Simulation summary

Compound & Symmetry & Case & Functional & Calculated band gap E$_{g}$ [eV] & lab value \\
\hline
delafossite LaCuO$_{2}$ & #166 & (0001) plane strained biaxially by -1.5% & HSE06+D3(BJ) & 4.0 & - \\
γ-silicon nitride & #227 & - & HSE06@PBE & 4.7 & band gap 4.85 eV (powder, soft X-ray emission and absorption) \\
TiZr2N3 & P-3m1 & on the lattice of HfZr2N3 & DFT-PBEsol & 0.0 & - \\
tetragonal Li$_{2}$TaVO$_{6}$ & #83 & - & DFT-PBE & 0.8 & - \\